Computed values

Within DFT-LDA, wurtzite InSb (P63mc) (-1% biaxial strain in the (0001) plane) is found to have a volume of 33 Å³/atom. Measurements on unstrained InSb (F-43m) find a volume of 33.98 Å³/atom (diffraction). Al2PAs (R3m) (+1.5% biaxial strain in the (0001) plane) was studied in PET-OMat-S (machine-learned potential), where its energy relative to the unstrained cell equals 5.058 meV/atom and its mean in-plane stress, positive in tension equals 2.381 GPa. Within DFT (PBEsol), an atomically thin sheet of gallium selenide (lattice fixed to that of GaTe) is found to have a computed band gap of 1.2 eV. ordered Hg0.5Mg0.5S (P3m1, No. 156) (uniaxially strained by +1% along [0001]) was studied in BLYP, where its energy relative to the unstrained cell equals 0.530 meV/atom and its uniaxial stress, positive in tension equals 0.644 GPa. Mg2TiGeO6 (R3, No. 146) (-2.4% (10-10) biaxial strain) was studied in GW (G0W0 from PBE), where its computed smallest direct gap equals 5.442 eV. Within DFT (PBEsol), BaSrHfPbO6 (Pmm2, No. 25) (remark: without LO-TO splitting) is found to have a highest zone-center phonon of 756 cm-1. Within DFT (PBE), NbMoCN (R3m) (-3% biaxial strain in the (0001) plane) is found to have a lattice constant a of 3.042 Å, a lattice constant c of 15.78 Å, a density of 8.464 g/cm³, a mean distance to the nearest neighbour of 2.117 Å, a shortest distance from N to its first shell of neighbours of 2.180 Å and a longest distance from N to its first shell of neighbours of 2.386 Å. Within DFT (PBE), Sc2TiBiO6 (R3, No. 146) is found to have a formation energy of -2.7 eV/atom. Within DFT (PBE), Sr2TiSnO6 (I4/m) (remark: doubtful) is found to have a hole mass (harmonic mean over directions) of 1.716 m_e. Sr2InTaO6 (I4/m) was studied in DFT (PBEsol), where its formation energy equals -2.8 eV/atom. Within PET-OMAD-S (machine-learned potential), PdAg3Sn4 (P2/m, No. 10) is found to have a lowest optical phonon at the zone centre (negative if imaginary) of 29.24 cm⁻¹. Within r2SCAN meta-GGA, bcc niobium is found to have a bulk modulus of 172 GPa. Experiment gives Nb (Im-3m) a bulk modulus of 170 GPa (polycrystal, 293 K). Within GFN1-xTB (tight binding), cubic titanium disulfide is found to have a volume of 19 Å³/atom. As measured, TiS2 (C2/m) has a volume of 39.12 Å³/atom (diffraction). tetragonal perovskite strontium hafnate (-2.25% (001) biaxial strain, out-of-plane dimension fixed) was studied in MACE-MPA-0+D3(BJ) (machine-learned potential), where its energy relative to the unstrained cell equals 16.03 meV/atom and its mean in-plane stress, positive in tension equals -8.823 GPa. Within DFT (PBE), Co3Cu (I4/mmm, No. 139) is found to have a density of states within about 0.2 eV of the Fermi level of 1.296 states/eV per atom, a mean Fermi velocity of 2.456 10⁵ m/s, a spin polarisation near the Fermi level of -75.17 %, a largest spin moment on one atom of 1.733 μB, a Drude plasma energy (mean over directions) of 6.309 eV and a Drude plasma energy (in the basal plane) of 6.272 eV. MnFeNi2 (Pmmm) was studied in DFT (PBEsol), where its lattice constant a equals 2.476 Å, its lattice constant b equals 3.534 Å, its lattice constant c equals 4.948 Å, its density equals 8.749 g/cm³, its mean distance to the nearest neighbour equals 2.458 Å and its shortest distance from Mn to its first shell of neighbours equals 2.474 Å. L10 PtFe (P4/mmm, No. 123) was studied in PET-OMat-S (machine-learned potential), where its volume equals 14 Å³/atom. In experiments on PtFe (P4/mmm), the volume is 13.80 Å³/atom (diffraction). Within MACE-MPA-0 (machine-learned potential), Pt4Ni4Ge3Ti5 (Pm, No. 6) is found to have a lowest optical phonon at the zone centre (negative if imaginary) of 48.94 cm⁻¹. gamma-SnF2 (P41212) was studied in DFT (PBEsol), where its static dielectric constant equals 18. Within BLYP, a sheet of Cu2SO4 is found to have a mean in-plane Young's modulus of the sheet of 27.78 N/m. GaAl2As3 (P3m1, No. 156) was studied in GW (G0W0 from PBE), where its computed smallest direct gap equals 1.679 eV. CuAgCr2Ti2S8 (Imm2, No. 44) (uniaxially strained by +2% along [100]) was studied in CHGNet 0.3.0 (machine-learned potential), where its energy relative to the unstrained cell equals 1.530 meV/atom and its uniaxial stress, positive in tension equals 1.266 GPa. ZrWO5 (I4mm, No. 107) (at 3 GPa) was studied in PET-OMAD-S (machine-learned potential), where its volume equals 19 Å³/atom. Within DFT-LDA, beta-zinc pyrovanadate (C2/m, No. 12) (uniaxially strained by -3.6% along [100]) (remark: doubtful) is found to have a hole mass (harmonic mean over directions) of 3.095 m_e. brookite (titanium dioxide) (+0.5% (001) biaxial strain) was studied in SevenNet-0 (machine-learned potential), where its volume equals 11 Å³/atom. Experiment gives unstrained TiO2 (Pbca) a volume of 10.72 Å³/atom (diffraction). ordered Mg0.5Zn0.5O (P3m1, No. 156) (-3% (0001) biaxial strain) was studied in rigid-ion Morse (force field), where its energy relative to the unstrained cell equals 11.82 meV/atom and its mean in-plane stress, positive in tension equals -5.659 GPa. Within MACE-MPA-0+D3(BJ) (machine-learned potential), InGaSSe (P3m1, No. 156) is found to have a lowest optical phonon at the zone centre (negative if imaginary) of 20.00 cm⁻¹. Ni3Cd3Te4 (Pm, No. 6) was studied in PET-OMat-S (machine-learned potential), where its volume equals 24 Å³/atom. Within vdW-DF-cx, an atomically thin sheet of GeSb2Se4 (biaxially strained in plane by -1.6%) (remark: doubtful) is found to have an ionization potential of 4.7 eV. ordered Ge0.75Si0.25O2 (C2, No. 5) (+2% (001) biaxial strain, out-of-plane dimension fixed) was studied in GLLB-SC, where its hole mass (harmonic mean over directions) equals 2.926 m_e. Ni3Au3Sn2 (R-3m) was studied in r2SCAN meta-GGA, where its density of states within about 0.2 eV of the Fermi level equals 0.446 states/eV per atom. gadolinium scandate (Pnma, No. 62) was studied in PET-OMat-S (machine-learned potential), where its volume equals 13 Å³/atom. In the lab, GdScO3 (Pnma) shows a volume of 12.47 Å³/atom (diffraction).